First-principles data

Crystal & Space group & Case & Theory & Remark & Result & expt. \\
\hline
orthorhombic Co2Pd3Pt3 & Fmmm & - & EAM (force field) & not the ground state & elastic Debye temperature 307.4 K & - \\
FeRuPtAu5 & Pmm2 & - & DFT-HSE06 & - & formation energy 0.09 eV/atom & - \\
trigonal RbLiGeF6 & P312 & +3% biaxial strain parallel to (11-20), zero out-of-plane strain & HSE06+BSE & - & binding energy of the lowest direct exciton 3.251 eV; energy of the lowest bright exciton 6.129 eV; onset of strong absorption (10 per μm) 5.955 eV; reflectance at 589 nm 3.109 %; refractive index at 589 nm 1.428 & - \\
cubic Ni & Im-3m & - & SevenNet-l3i5 (machine-learned potential) & doubtful: the cell is unstable against strain in DFT & elastic constant C11 195.9 GPa; elastic constant C12 240.4 GPa; elastic constant C44 146.5 GPa & - \\
Ag3Sn & Imm2 & - & RPA@r2SCAN & - & energy relative to the Pmmn structure 40.09 meV/atom & - \\
hexagonal LaRhP & P63/mmc & - & DFT-PBEsol & - & density 7.561 g/cm³; mean distance to the nearest neighbour 2.619 Å; lattice constant a 4.086 Å; lattice constant c 8.286 Å; mean distance from the Rh site to its 3 nearest neighbours 2.359 Å & - \\
TaSiGe & P3112 & -1.6% uniaxial strain along [0001] & HSE03 & - & calculated band gap 0.00 eV & unstrained TaSiGe (phase not stated): band gap 0 eV (metallic, no gap) \\
tetragonal Co2NiIn3 & I4/mmm & ordered, space group I4/mmm, 56% unlike pairs & DFT-PBEsol & - & formation energy 0.02 eV/atom & - \\
tetragonal MgAu2F12 & P-4m2 & - & r2SCAN+D3(BJ) & - & calculated smallest direct gap 1.745 eV & - \\
trigonal Hg2Pb2SSe3 & P3m1 & - & DFT-HSE06 & - & calculated band gap 0.90 eV & - \\
tellurobismuthite (Bi2Te3) & - & uniaxial [0001] strain of +2.4%, laterally clamped & GFN1-xTB (tight binding) & - & energy relative to the unstrained cell 3.696 meV/atom; uniaxial stress, positive in tension 1.390 GPa & - \\
Ag3AuIn8 & P422 & - & DFT-HSE06 & - & calculated band gap 0.00 eV & - \\
cubic Ir7Sn & Fm-3m & uniaxial [110] strain of +2.4%, laterally clamped & DFT-PBEsol & - & calculated band gap 0.00 eV & - \\
tetragonal WRu4Al3 & I4/mmm & - & DFT-r2SCAN & - & lattice constant a 4.263 Å; lattice constant c 12.03 Å; density 10.16 g/cm³; mean distance to the nearest neighbour 2.594 Å & - \\
monoclinic benzene (C6H6) & P21/c & at 2 GPa & r2SCAN+D3(BJ) & - & volume 8.0 Å³/atom & C6H6 (P21/c) at ambient pressure: volume 8.58 Å³/atom (296 K, diffraction) \\
double perovskite Ba2MgUO6 & - & under biaxial strain of +2% in the (111) plane & PBEsol+D4 & - & mean electronic relative permittivity 4.373; long-wavelength refractive index (mean over directions) 2.091; birefringence (extraordinary less ordinary index) -0.008 & - \\